Calculated properties

In experiments on NaInO2 (R-3m), the band gap is 3.9 eV (rhombohedral delafossite, powder, diffuse reflectance spectroscopy). We ran PBE0@PBE on sodium indate (NaInO2) in R-3m and found that its computed band gap is 4.20 eV.

When unstrained WS2 (2H, P63/mmc) is measured, the band gap is 1.4 eV (bulk, indirect). We ran HSE06@PBE on 2H-WS2 in P63/mmc (-2.25% uniaxial strain along [11-20], other dimensions held) and found that its computed band gap is 1.48 eV.

In the lab, InF3 (R-3c) at ambient pressure shows a band gap of 8.2 eV. We ran GLLB-SC on indium fluoride (InF3) in R-3c (under 5 GPa) and found that its computed band gap is 7.94 eV.

We ran HSE06 hybrid DFT on Ge3Hf3N8 in P-6 (-1% (0001) biaxial strain) and found that its computed band gap is 2.83 eV.

We ran GGA-PBE on ordered In0.75Ga0.25Se in I422 (under biaxial strain of +2.4% in the (110) plane, other dimensions fixed) and found that its computed band gap is 0.36 eV.

We ran PBE0@PBE on SnSi11 in Pmm2 and found that its computed band gap is 1.38 eV.

When ordered In0.5Ga0.5Se in P63mc is calculated with GW (G₀W₀@PBE), the computed band gap is 1.18 eV.

We ran GGA-PBE on MnHg2Te3 in Cm (+1.5% shear strain between [010] and [001]) (remark: doubtful: the gap is so narrow that the bands may be crossed or inverted) and found that its computed band gap is 0.12 eV.

When Na2Cu2SeTe in P4mm is calculated with HSE06 hybrid DFT, the computed band gap is 1.40 eV.

When NbMoSe4 (niobium molybdenum selenide) in P-6m2 (-1.2% (0001) biaxial strain) is calculated with rev-vdW-DF2, the computed band gap is 0.00 eV.

We ran GGA-PBEsol on CoTl3 in P42/mnm and found that its computed band gap is 0.00 eV.

Experiment gives GaAs (F-43m) a band gap of 1.4 eV (cubic, 298 K). When gallium arsenide (GaAs) is calculated with r2SCAN meta-GGA, the computed band gap is 0.97 eV.

When an isolated sheet of Sb2STe2 (isotropic in-plane strain of -0.75%) is calculated with HSE06 hybrid DFT, the computed band gap is 1.18 eV.

We ran GGA-PBE on an isolated sheet of ordered Mo0.5W0.5S2 (isotropic in-plane strain of +6%) and found that its computed band gap is 0.65 eV.

Experiment gives Te (P3221) a band gap of 0.33 eV (298 K). We ran rSCAN on trigonal tellurium in P3221 (remark: doubtful: the gap is so narrow that the bands may be crossed or inverted) and found that its computed band gap is 0.12 eV.

Measurements on unstrained CuInSe2 (chalcopyrite, I-42d) find a band gap of 1.0 eV (298 K). When copper indium diselenide (CuInSe2) in P3m1 (+2% (0001) biaxial strain) is calculated with B3LYP (remark: doubtful: the k-mesh, or the interpolation on it, may be too coarse), the computed band gap is 0.44 eV.